{"compound": "monoclinic Zr3Si3N8", "space_group": "#6", "system": "on the lattice of Ge3Si3N8", "method": "DFT (PBEsol)", "average nearest-neighbor distance ⟨dNN⟩ [Å]": 1.776, "mean distance d_avg of the 4 nearest atoms from the Zr site [Å]": 2.001}
{"compound": "ScGa3O6", "space_group": "Cm", "method": "PET-OMat-S (machine-learned potential)", "mean atomic volume [Å³ per atom]": 11.1}
{"compound": "rhombohedral Ni4Pt2Fe", "space_group": "#166", "system": "-0.8% biaxial strain in the (0001) plane", "method": "DFT (PBE)", "unit cell dimension a [Å]": 2.632, "unit-cell edge length c [Å]": 44.19, "density [g cm⁻³]": 12.79, "average nearest-neighbor distance ⟨dNN⟩ [Å]": 2.541, "shortest Pt nearest-neighbour distance [Å]": 2.632, "longest Pt bond length in the first coordination shell [Å]": 2.693}
{"compound": "cubic TiO2", "space_group": "#225", "method": "Buckingham (force field)", "mean atomic volume [Å³ per atom]": 9.3, "measured": "TiO2 (P42/mnm): volume = 10.39 Å³/atom (300 K, diffraction)"}